Zn3CdSe4 [P-43m] / PET-OMAD-S (machine-learned potential) / compression modulus: 59 GPa
fluorite-type AuGa2 / PET-OMAD-S (machine-learned potential) / compression modulus: 84 GPa
NaNS3 [R-3c, rhombohedral] / GGA-PBEsol / compression modulus: 21 GPa
β-Mg2Si, -1.5% strain applied along the [001] axis / GGA-PBEsol / compression modulus: 58 GPa; vs experimental value: unstrained Mg2Si (Fm-3m): bulk modulus 55 GPa
brucite MgH2O2, at p = 3 GPa / PBE+D3(BJ) / compression modulus: 75 GPa; vs experimental value: MgH2O2 (brucite (CdI2-type, trigonal), P-3m1): bulk modulus 39.6 GPa (300 K, synchrotron powder X-ray diffraction under pressure)
Ge3Sn [P-4m2, tetragonal] / GGA-PBEsol / compression modulus: 59 GPa
Ga2AlN3 [I-4m2, tetragonal], (001) biaxial strain, ε = +0.5% / GGA-PBEsol / compression modulus: 190 GPa
TiWIrAl [F-43m, cubic] / r²SCAN / compression modulus: 224 GPa
cristobalite-type BAsO4 [I-4, tetragonal] / GGA-PBEsol / compression modulus: 52 GPa; vs experimental value: bulk modulus 49 GPa (powder, high-pressure X-ray diffraction)
B1 KBr / LDA / compression modulus: 20 GPa; vs experimental value: bulk modulus 14.64 GPa (295 K, isothermal)
B1 AgBr / GFN1-xTB (tight binding) / compression modulus: 55 GPa; vs experimental value: bulk modulus 40.7 GPa (298 K, adiabatic)
Ga3PSb2 [Imm2] / PET-OMAD-S (machine-learned potential) / compression modulus: 56 GPa
CaCN2 [R-3m, rhombohedral], (0001) biaxial strain, ε = +0.8% / GGA-PBEsol / compression modulus: 72 GPa
cubic BAs [F-43m, cubic], (111) biaxial strain, ε = +1.6% / GGA-PBEsol / compression modulus: 125 GPa; vs experimental value: unstrained BAs (cubic, F-43m): bulk modulus 142 GPa (single crystal)
alpha-MgH2 [P42/mnm, tetragonal] / LDA / compression modulus: 55 GPa; vs experimental value: bulk modulus 45 GPa (TiO2 type)
Na2Zn [I4/mcm, tetragonal] / SevenNet-0 (machine-learned potential) / compression modulus: 20 GPa